Simulation summary

DFT-PBEsol run on γ-SnF2 finished: cell volume per atom = 17.5 Å³ per atom; vs measured: SnF2 (P212121): volume 18.11 Å³/atom (diffraction)